Zn2AgBO4 [I-42m] by r²SCAN → computed minimum direct band gap 1.84 eV
zircon-type yttrium vanadate by r2SCAN+rVV10 → ΔHf -3.33 eV atom⁻¹
AlSiP3 [Pnma], temperature: 600, bands: hse06, carriers: electrons, doping: 19 by phonons at Γ and the response to a field (r2SCAN) → static dielectric constant εs (AMSET input) 17.4, ħω_po 42 meV
Ca2BC3O5N3 [R3] by HSE06 → volume 11.1 Å^3/atom
AlMnTlO5 [Pbam] by r2SCAN+U → ρ 7.17 g/cm3, energy relative to the most stable decomposition products 31 meV atom⁻¹
SnPdNa2 [F-43m] by r2SCAN+rVV10 → ΔHf -0.25 eV atom⁻¹
Cr3N2 [I4/mmm] by r²SCAN → volume 9.9 Å^3/atom
ZnTa2O6 [R3] by r2SCANh → volume 12.0 Å^3/atom; vs lab value: ZnTa2O6 (Pbcn): volume 11.32 Å³/atom (diffraction)
Sn4GaInK2 [Cc], temperature: 600, bands: hse06, carriers: holes, doping: 19 by strained cells' levels (r2SCAN, without spin-orbit coupling) → valence-band deformation potential 2.7 eV
zinc(II) chloride [Ibam], (100) slab by r2SCAN+rVV10 → surface energy σ 0.12 J/m²
AgTe3 [R-3m] by r²SCAN → volume 28.2 Å^3/atom; vs lab value: AgTe3 (R3m): volume 28.44 Å³/atom (diffraction)
Rb2Fr2Se [R-3m] by r²SCAN → net magnetization 0.00 μB per atom